{"compound": "PbSe", "system": "sheet, on the lattice of SnSe", "method": "RPBE", "theoretical lowest direct band-gap energy E_dir [eV]": 1.272}
{"compound": "HfSnCl6", "space_group": "P312", "system": "at 3 GPa", "method": "DFT-r2SCAN", "theoretical lowest direct band-gap energy E_dir [eV]": 3.106}
{"compound": "B1 silver(I) bromide", "system": "at 4 GPa", "method": "PBEsol+D3", "theoretical lowest direct band-gap energy E_dir [eV]": 3.212, "measured": "AgBr (phase not stated) at ambient pressure: smallest direct gap 4.44 eV (4.2 K, exciton peak plus binding energy, optical absorption)"}
{"compound": "Pb5CdTe6", "space_group": "C2/m", "system": "+2% uniaxial strain along [100]", "method": "GLLB-SC", "theoretical lowest direct band-gap energy E_dir [eV]": 1.375}
{"compound": "SnGeBi4Te8", "system": "isolated sheet, +1% uniaxial strain along a shortest lattice vector", "method": "DFT-HSE06", "theoretical lowest direct band-gap energy E_dir [eV]": 1.295}
{"compound": "MgTiO3", "space_group": "C2/m", "system": "+3% biaxial strain in the (001) plane", "method": "DFT-PBE", "theoretical lowest direct band-gap energy E_dir [eV]": 2.889, "measured": "unstrained MgTiO3 (geikielite, R-3): band gap 3.7 eV"}
{"compound": "Al6P5As", "space_group": "Pmm2", "method": "HSE06@PBE", "theoretical lowest direct band-gap energy E_dir [eV]": 2.141}
{"compound": "ordered SnS0.5Se1.5", "space_group": "P-3m1", "method": "PBE+D3(BJ)", "theoretical lowest direct band-gap energy E_dir [eV]": 0.793}
{"compound": "ZrSnS2Se2", "system": "isolated sheet, -1% biaxial strain in its plane", "method": "DFT-r2SCAN", "theoretical lowest direct band-gap energy E_dir [eV]": 1.147}
{"compound": "CuAgB2H8", "space_group": "P3m1", "system": "on the lattice of NaAgB2H8", "method": "r2SCANh", "theoretical lowest direct band-gap energy E_dir [eV]": 3.372}
{"compound": "KLaZrTiO6", "space_group": "F-43m", "method": "LAK", "theoretical lowest direct band-gap energy E_dir [eV]": 2.899}
{"compound": "CsAuBr3", "space_group": "I4/mmm", "system": "on the lattice of CsAuI3", "method": "HSE06@PBE", "theoretical lowest direct band-gap energy E_dir [eV]": 2.179, "measured": "unstrained CsAuBr3 (distorted perovskite, I4/mmm): optical gap 1.6 eV (optical reflectivity)"}
{"compound": "magnesium iodide", "space_group": "P63/mmc", "method": "vdW-DF-cx", "theoretical lowest direct band-gap energy E_dir [eV]": 1.496}
{"compound": "zinc-blende ZnSe", "space_group": "F-43m", "system": "+1% biaxial strain in the (111) plane", "method": "GLLB-SC", "theoretical lowest direct band-gap energy E_dir [eV]": 1.941, "measured": "ZnSe (F-43m): band gap 2.7 eV (p-type)"}
{"compound": "K2InBO4", "space_group": "F-43m", "method": "WC", "theoretical lowest direct band-gap energy E_dir [eV]": 2.074}
{"compound": "Na2O", "space_group": "Pn-3m", "method": "DFT-HSE06", "theoretical lowest direct band-gap energy E_dir [eV]": 1.755}
{"compound": "ordered In0.25Al0.75As", "space_group": "Pm", "system": "at 0.5 GPa", "method": "DFT (LDA)", "theoretical lowest direct band-gap energy E_dir [eV]": 1.093}
{"compound": "Sr2ZrPbO6", "space_group": "Fm-3m", "method": "DFT-PBE", "theoretical lowest direct band-gap energy E_dir [eV]": 2.755}
{"compound": "ordered Zr0.5Ti0.5I4", "space_group": "P2", "method": "DFT-HSE06", "theoretical lowest direct band-gap energy E_dir [eV]": 2.031}
{"compound": "Cd4STe3", "space_group": "Pmm2", "method": "DFT-PBEsol", "theoretical lowest direct band-gap energy E_dir [eV]": 0.442}
{"compound": "TiSi2O6", "space_group": "C2", "system": "+2% uniaxial strain along [010]", "method": "B3LYP", "theoretical lowest direct band-gap energy E_dir [eV]": 6.449}
{"compound": "MgZn3O4", "space_group": "Amm2", "method": "HSE06@PBE", "theoretical lowest direct band-gap energy E_dir [eV]": 2.994, "measured": "MgZn3O4 (alloy, P63mc): band gap 3.83 eV (film, optical absorption)"}
{"compound": "yttrium niobate", "space_group": "Cmmm", "system": "at 6 GPa", "method": "HSE06@PBE", "theoretical lowest direct band-gap energy E_dir [eV]": 4.516, "measured": "YNbO4 (C2/c) at ambient pressure: band gap 4.1 eV"}
{"compound": "BaSrZrTiO6", "space_group": "Pmm2", "system": "+1.5% biaxial strain in the (001) plane", "method": "HSEsol", "theoretical lowest direct band-gap energy E_dir [eV]": 4.176}